Calculated properties

[HSE06@PBE] 2H-molybdenum ditelluride, atomically thin sheet, 1 layer: theoretical lowest direct band-gap energy E_dir = 1.639 eV; vs experiment: bulk MoTe2 (P63/mmc): smallest direct gap 1.03 eV (room-temperature photoluminescence)
[PBE] ordered Al0.25Ga0.75P (P-43m): formation enthalpy = -0.47 eV/atom
[r2SCAN] PbFCl (P63/mmc), (11-20) surface, 4.3 Å film: theoretical lowest direct band-gap energy E_dir = 4.524 eV; vs experiment: bulk PbFCl (P4/nmm): optical gap 4.59 eV (single crystal, transmission edge)
[MACE-MPA-0+D3(BJ) (machine-learned potential)] ordered SnSe0.75S1.25 (Cm): lowest zone-centre optic mode frequency (negative when imaginary) = 61.06 1/cm
[BLYP] Bi3SbS2Te4 (Cm), (010) surface, 4.2 Å film: electron affinity χ = 3.14 eV
[MS2] ordered Mg0.5Cd0.25Zn0.25S (R3m), phosphorus on the sulfur site (next to 1 Mg and 3 Zn), 1 in 16: theoretical HOMO-LUMO gap = 0.354 eV
[HSE06@PBE] hexagonal gallium(III) nitride (10-10) surface, 5.6 Å film: theoretical lowest direct band-gap energy E_dir = 3.032 eV; vs experiment: bulk GaN (2H, P63mc): band gap 3.39 eV (300 K)
[PBEsol] Ti3MoAl8 (Imm2), neutral missing aluminum atom (site 6 of 8), 24-atom cell: average outward relaxation of the first-neighbor shell around the defect = -0.013 Å, largest host-atom relaxation distance = 0.077 Å
[PBE] Ti3CN2 (C2/c), (010) surface, 9.0 Å film (remark: doubtful: it includes the strain energy of another functional's geometry): specific surface energy = 3.39 J/m^2
[PBE] FeB (iron monoboride) (Cmcm), (001) face, 7.4 Å film: total magnetic moment per atom = 0.68 μB/atom
[PBE] CdHgSe2 (P3m1): average volume per atom = 30.3 Å^3/atom
[r2SCAN] RuCuAl2 (110) surface (P4/mmm), 8.6 Å film: theoretical Eg = 0.00 eV
[MACE-MPA-0 (machine-learned potential)] SrAuSi3 (I4mm), cadmium on the gold site, under +0.75% of biaxial strain in the (001) plane (on the ordered crystal's own axes), 1 in 9: substitutional energy = 1.50 eV
[PBE] Ca4As2Se (P-6m2) (remark: doubtful): average high-frequency dielectric constant = 7.069
[PBEsol] AgCuIn4 (100) surface (I422), 13.5 Å film: work function φ = 4.07 eV
[LDA] Pb2PF (11-20) surface (R-3m), 6.2 Å film: work function φ = 4.53 eV